formula & space group & case & theory & remark & result & experiment \\
\hline
NTi2 & No. 164 & - & r2SCAN & - & volume 12.3 Å³/atom & NTi2 (I41/amd): volume = 12.58 Å³/atom (diffraction) \\
DyO4W & No. 65 & - & PBEsol & - & volume 12.9 Å³/atom & - \\
BiTe2Tl & No. 160 & - & LDA & - & volume 32.8 Å³/atom & - \\
AlPd6Y & No. 123 & - & MACE-MPA-0 (machine-learned potential) & - & stiffness matrix element C44 64.06 GPa; Hill-averaged Poisson ratio 0.342; polycrystalline longitudinal sound velocity 4.610 km/s; shear sound speed (polycrystalline) 2.259 km/s; Debye temperature from elastic wave velocities 296.6 K & - \\
Nb4Ru & I4/m & - & PET-MAD-S 1.6 (machine-learned potential) & - & stiffness matrix element C44 47.75 GPa; Hill-averaged Poisson ratio 0.327; polycrystalline longitudinal sound velocity 4.872 km/s; shear sound speed (polycrystalline) 2.470 km/s; Debye temperature from elastic wave velocities 319.6 K & Nb0.8Ru0.2 (alloy, Im-3m): Debye temperature = 330 K \\
ZrTiO4 & C2 & -1.5% biaxial strain in the (001) plane & r2SCAN & - & computed energy band gap 2.89 eV & unstrained ZrTiO4 (alloy, Pbcn): band gap = 3.65 eV (diffuse reflectance at room temperature) \\
Ag2AuZn & No. 139 & - & PBEsol & - & resistivity ρ at 300 K 5.1 micro-ohm cm & - \\
Ti2Ge5C7 & R3m & - & HSE06 & - & computed energy band gap 1.49 eV & - \\
CSi6Sn & No. 6 & -0.75% equibiaxial strain in (100) & WC & - & energy relative to the unstrained structure 1.507 meV atom⁻¹; half-trace of the in-plane stress tensor (compression negative) -1.751 GPa & - \\
AuLaS2 & No. 12 & - & PBEsol & without LO-TO splitting & highest-frequency Γ mode without LO–TO splitting 378 cm-1 & - \\
cubic BaF2 & - & -1.6% equibiaxial strain in (110) & LDA & - & computed energy band gap 6.51 eV & unstrained BaF2 (cubic fluorite, Fm-3m): band gap = 11.0 eV \\
HfNi3 & No. 221 & in the HfIr3 lattice & PET-OMat-S (machine-learned potential) & - & lowest zone-center optical phonon frequency (negative if imaginary) 96.43 cm-1 & - \\